ScIn3S6 (space group #141), temperature: 300 by Boltzmann equation in r2SCAN => κl,avg (300 K, phonon BTE, r2SCAN) 2.24 W/mK, mean ratio of phonon line width to phonon frequency at room temperature (DFT-BTE, r2SCAN) 2.67 %, off-diagonal fraction κOD/κL at room temperature (BTE, r2SCAN) 13.25 %
LiLa3Se4 (space group #65) by r2SCAN+rVV10, from the optical spectrum => plasma frequency ωp of the free electrons 3.36 eV
ZnAlAsS (space group #160) by r2SCANh => volume 21.2 Å3/atom
Co7Pd6 (space group R-3m) by DFT (r2SCAN) => volume 12.9 Å3/atom
ordered Mg0.75Hg0.25Te (space group #121) by at 0 K, r2SCAN => max. clamped EO coefficient rij 7.23 pm/V, clamped (n³r)_max 110.8 pm/V, maximum clamped n³r/ε (ε along the applied field) 11.17 pm/V
La2Pd4GaGe3 (space group #115) by r2SCAN, from the optical spectrum => plasma frequency ωp of the free electrons 4.29 eV
rubidium tetracyanoplatinate (Rb2Pt(CN)4) (space group #74) by DFT (r2SCAN) => crystallographic density Dx 3.36 g/cm3, energy relative to competing phases -7 meV atom⁻¹, cohesive energy (E_coh) 5.43 eV/atom
Mg3Ge2O5(OH)4 (space group #157) by GIPAW in r2SCAN-L, on the structure from r2SCAN => ²⁵Mg isotropic chemical shift δ_iso 15.4 ppm
hafnium pentatelluride (HfTe5) (space group #63) by DFT (r2SCAN) (remark: only rough, in a semimetal) => principal plasma energy ratio ħω_p,mid/ħω_p,max 0.96
MgZnSi2As4 (space group I-4) by phonons at Γ and the response to a field (r2SCAN) => static dielectric constant used in AMSET 11.9, effective polar phonon frequency in energy units 38 meV
Na2ZnV2O7 (space group #113) by hybrid DFT (HSE06) => volume 14.7 Å3/atom
(010) Nb4Ru surface (space group #12) by DFT (r2SCAN) => surface energy σ 2.43 J/m^2
LiMg2Ag2 (space group Cmcm), (150) surface by DFT (r2SCAN) => vacuum work function 3.70 eV
manganese selenide (MnSe) (space group #186) by DFT (r2SCAN) => formation energy from the elements -0.94 eV/atom [expt.: MnSe (Fm-3m): formation enthalpy -172 kJ/mol]
La2PbSi2 (space group #65) by the bands' velocities (r2SCAN, with PBEsol's spin-orbit correction) => plasma frequency (r2SCAN, with any SOC correction) 3.44 eV
Mo4GaAlC2 (space group #187) by DFT (r2SCAN) => volume 13.2 Å3/atom
β-Ti3Au (space group Pm-3n), (100) surface by r2SCAN+rVV10 => vacuum work function 3.87 eV
SrCaPd (space group P21/c) by DFT (r2SCAN) => principal plasma energy ratio ħω_p,mid/ħω_p,max 0.98, flat-surface solar absorptance 40 %, daylight transmittance at a film thickness of 10 nm 53 %, localized surface plasmon resonance quality factor −ε1/ε2 at 633 nm 0.89, reflectance (633 nm) 62 %, reflectance difference between polarizations at 633 nm 7 points
TmAgO2 (space group R-3m) by Boltzmann equation in r2SCAN => off-diagonal fraction κOD/κL at room temperature (BTE, r2SCAN) 0.72 %, anisotropy factor κ_lat(max)/κ_lat(min) at room temperature from the BTE with the r2SCAN meta-GGA 1.19, minimum over directions of the lattice thermal conductivity κl at room temperature from r2SCAN Boltzmann transport 12.53 W/mK, mean ratio of phonon line width to phonon frequency at room temperature (DFT-BTE, r2SCAN) 2.11 %, average lattice thermal conductivity at room temperature (r2SCAN) 13.3 W/mK
Ho5Tl2Sb2 (space group #64), wavelength: 633, thickness: 10 by PBEsol, from the optical spectrum => plasma frequency ωp of the free electrons 1.67 eV
ordered Ba0.5Sr0.5O2 (space group #12) by r2SCAN+rVV10 => volume 15.2 Å3/atom
TlFeF6 (space group #148) by DFT (r2SCAN) => net spin moment 0.00 Bohr magnetons per atom
calcium orthovanadate (Ca3V2O8) (space group #12) by hybrid DFT (HSE06) => calculated E_gap 5.09 eV [expt.: Ca3V2O8 (R3c): band gap 3.55 eV (powder, UV-vis diffuse reflectance)]
Hf2CBi (space group P63/mmc) by DFT (r2SCAN) => formation energy from the elements -0.67 eV/atom
(001) ordered SnSe0.25S0.75 surface (space group #2) by r2SCAN+rVV10 => surface energy σ 0.27 J/m^2
calcium orthoborate (Ca3(BO3)2) (space group #58) by DFT (r2SCAN) => shear modulus 50 GPa, Young's modulus (Y) 128 GPa
MgIn2SnAs4 (space group #121) by r2SCAN+rVV10 => phonon thermal conductivity κph in the direction where it is highest, from the Boltzmann equation with r2SCAN at room temperature 12.69 W/mK
Zr5InPb3 (space group #193) by the bands' velocities (r2SCAN, with PBEsol's spin-orbit correction) => plasma frequency (r2SCAN, with any SOC correction) 2.43 eV
orthorhombic lanthanum gallate by HSE06, with r2SCAN's spin-orbit correction => calculated energy gap of the photodiode's absorbing layer 5.42 eV
AlSiSe3 (space group #162) by r2SCAN+rVV10 => net spin moment 0.00 Bohr magnetons per atom
ScHf (space group #51), spin-orbit: if heavy by the bands' velocities (r2SCAN, with PBEsol's spin-orbit correction) => plasma frequency (r2SCAN, with any SOC correction) 2.80 eV
(102) In4As3Se surface (space group #121) by r2SCAN+rVV10 => vacuum work function 4.07 eV